DFT results

PBE+U gives YCuO2 (R-3m) (on the lattice of LaCuO2) a CBM effective mass of 0.67 m_0.

DFT (PBEsol) gives Pt2Al3 (P-3m1) a formation enthalpy of -1.00 eV/atom. As measured, it has a formation enthalpy of -475 kJ/mol (quoted from the de Boer and Pretorius compilations).

revTPSS gives half-Heusler NbCoSb (F-43m) a DOS near EF (about ±0.2 eV) of 1.434 states/eV per atom and an avg. Fermi velocity vF of 2.202 10⁵ m/s.

DFT (PBEsol) predicts that H-phase Ti2AlN (+2.4% biaxial strain in the (0001) plane) has a DOS near EF (about ±0.2 eV) of 0.486 states/eV per atom, a ΔE vs. the undeformed cell of 14.72 meV/atom and an avg. in-plane stress (+ = tension) of 7.594 GPa.

DFT (PBEsol) predicts that cubic perovskite cesium magnesium fluoride has a calculated lowest direct band-gap energy E_dir of 6.872 eV.

DFT-LDA gives Nb2CS MAX phase a calculated electronic band gap of 0.00 eV. Experimentally, it has a band gap of 0 eV (a metal, no gap).

DFT (PBEsol) gives B2NAs (P-4m2) (+1% biaxial strain in the (001) plane) a cell volume per atom of 9.6 Å³/atom.

EAM (force field) predicts that tetra-auricupride (AuCu) has a cell volume per atom of 14.4 Å³/atom. Measurements on it find a volume of 14.39 Å³/atom (diffraction).

DFT (PBEsol) gives NaHg2 (Fd-3m) (on the lattice of NaAg2) a mean nearest-neighbour distance of 2.934 Å and a mean distance between the mercury site and the 6 closest atoms of 2.774 Å.

HSE06 hybrid DFT predicts that rock-salt potassium fluoride (at 10 GPa) has a calculated electronic band gap of 9.52 eV. In experiments on KF (rocksalt, Fm-3m) at ambient pressure, the band gap is 10.7 eV.

DFT-LDA predicts that niobium monoxide (NbO) (Pm-3m) (at 3 GPa) (remark: doubtful) has a DOS near EF (about ±0.2 eV) of 0.359 states/eV per atom.

DFT (PBEsol) predicts that LiBGeO4 (I-4) (-0.8% biaxial strain in the (001) plane) has a cell volume per atom of 10.0 Å³/atom. As measured, unstrained LiBGeO4 (I-4) has a volume of 9.99 Å³/atom (diffraction).

DFT (PBEsol) gives niobium diphosphide (NbP2) (C2/m) (remark: without LO-TO splitting) an ω_max(Γ) of 436 cm-1.

DFT (PBEsol) predicts that calcite-type scandium borate (at 1.5 GPa) has a calculated electronic band gap of 4.26 eV.

DFT (PBE) predicts that TaV (Pm-3m) has a DOS near EF (about ±0.2 eV) of 1.732 states/eV per atom and an avg. Fermi velocity vF of 4.190 10⁵ m/s.

r2SCAN meta-GGA gives A15 Nb3Sn (Pm-3n) a cell volume per atom of 18.6 Å³/atom. When it is measured, the volume is 18.49 Å³/atom (diffraction).

r2SCAN meta-GGA gives BaNi2P2 (I4/mmm) a cell volume per atom of 18.4 Å³/atom.

revPBE predicts that RuAgRh2 (P3m1) (on the lattice of RuAgCu2) has a calculated electronic band gap of 0.00 eV.

GW (G0W0 from PBE) predicts that Mg2ZnO3 (I4/mmm) has a calculated electronic band gap of 4.34 eV.

SCAN gives MgPb3Se4 (Pm-3m) a formation enthalpy of -0.72 eV/atom.

DFT (PBEsol) predicts that rock-salt NaCl (Fm-3m) has a Voigt–Reuss–Hill shear modulus of 15.26 GPa, an aggregate Young's modulus Y (VRH) of 38.28 GPa, a stiffness matrix element C11 of 55.22 GPa, a stiffness matrix element C12 of 11.33 GPa, a stiffness matrix element C44 of 11.92 GPa and a Poisson's ratio (Hill) of 0.254. Experiment gives NaCl (Fm-3m) a shear modulus of 14.4 GPa (halite, 298 K, Voigt-Reuss-Hill average), a Young's modulus of 39.96 GPa, a C11 of 48.7 GPa (cubic, single crystal, 298 K), a C12 of 12.4 GPa (single crystal, 298 K, adiabatic), a C44 of 12.66 GPa (single crystal) and a Poisson's ratio of 0.25 (rock salt).

SCAN predicts that wurtzite zinc sulphide has a calculated lowest direct band-gap energy E_dir of 2.774 eV. As measured, ZnS (P63mc) has a band gap of 3.91 eV (2H, 2 K, gap at Gamma).

DFT (PBEsol) predicts that Heusler LuPd2Sn has a B0 of 133 GPa.

DFT-LDA predicts that B2 MgAg (Pm-3m) has a B0 of 88 GPa. Measurements on it find a bulk modulus of 64.8 GPa (beta', single crystal, 350 K, from single-crystal elastic constants).

DFT (PBEsol) gives NiRuAl (P3m1) a crystal density of 8.202 g/cm³, a mean nearest-neighbour distance of 2.503 Å, a unit-cell edge length a of 2.687 Å, a c of 6.048 Å and a mean distance between the ruthenium site and the 12 closest atoms of 2.635 Å.

Stillinger-Weber (force field) gives ZnTe (F-43m) (-0.5% biaxial strain in the (001) plane) a ΔE vs. the undeformed cell of 0.305 meV/atom and an avg. in-plane stress (+ = tension) of -0.344 GPa.

PET-OMAD-S (machine-learned potential) gives Na2HgO2 (I4/mmm) (at 5 GPa) a cell volume per atom of 14.1 Å³/atom. Experiment gives Na2HgO2 (I4/mmm) at ambient pressure a volume of 15.49 Å³/atom (diffraction).

DFT (PBE) predicts that VZrCSi (P4/mmm) has a calculated electronic band gap of 0.00 eV.

DFT (PBE) predicts that rhombohedral BTO (-3% uniaxial strain along [0001]) (remark: doubtful: the result may have an error that comes from the set-up or the analysis) has a CBM effective mass of 1.28 m_0. Experimentally, BaTiO3 (P4mm) has an electron mass of 6.5 m_e (n-type).

DFT (PBEsol) gives rock-salt calcium telluride a B0 of 41 GPa. In the lab, it shows a bulk modulus of 42 GPa (NaCl type, mean cation polyhedral modulus, equals crystal's by symmetry).

DFT (PBEsol) gives HfTiC2 (P4/mmm) an intrinsic resistivity at 300 K of 17.5 μΩ-cm.

DFT (PBE) gives rock-salt scandium monosulfide a cell volume per atom of 17.7 Å³/atom. Experiment gives it a volume of 17.23 Å³/atom (diffraction).